Simulation summary

1. (1-10)-oriented InAsO4·H2O surface (P-1), top layer H (out of H2O), then OH (out of H2O) and O, from the bulk band edges: DFT (r2SCAN) E_vac − E_CBM 4.69 eV
2. (10-1)-oriented C8H12Li2N2O13 surface (P2_1/m), top layer O, then 2 H, from the bulk band edges: r2SCAN+rVV10 E_vac − E_CBM 4.31 eV
3. SrTiO3 (R-3c), (10-14) surface, ending in O over SrTiO, from the bulk band edges: hybrid DFT (HSE06) E_vac − E_CBM 3.75 eV; vs observed: SrTiO3 (perovskite, Pm-3m): electron affinity 4.1 eV (single crystal)
4. CuIn2PSe2 (I-4m2), (100) surface, ending in CuIn2PSe2 over CuIn2PSe2, from the bulk band edges: r2SCAN+rVV10 E_vac − E_CBM 4.72 eV
5. (100)-oriented AlSr3O4F surface (I4/mcm), top layer Sr, then 2 O, from the bulk band edges: hybrid DFT (HSE06) (remark: The ionisation energy lies outside the usual range, so it may be wrong; The electron affinity lies outside the usual range, so it may be wrong) E_vac − E_CBM -3.96 eV
6. CaCN2 (R-3m), (10-14) surface, ending in N over CaC, from the bulk band edges: hybrid DFT (HSE06) E_vac − E_CBM 1.40 eV
7. (001)-oriented RhPdAgO4 surface (Imma), top layer 2 O, then 2 Rh, from the bulk band edges: hybrid DFT (HSE06) E_vac − E_CBM 4.82 eV
8. (111)-oriented B2 BaSe surface, top layer half a plane of Ba, then Se, from the bulk band edges: r2SCAN+rVV10 E_vac − E_CBM 2.14 eV; vs observed: BaSe (cubic, Fm-3m): electron affinity 0.95 eV (298 K)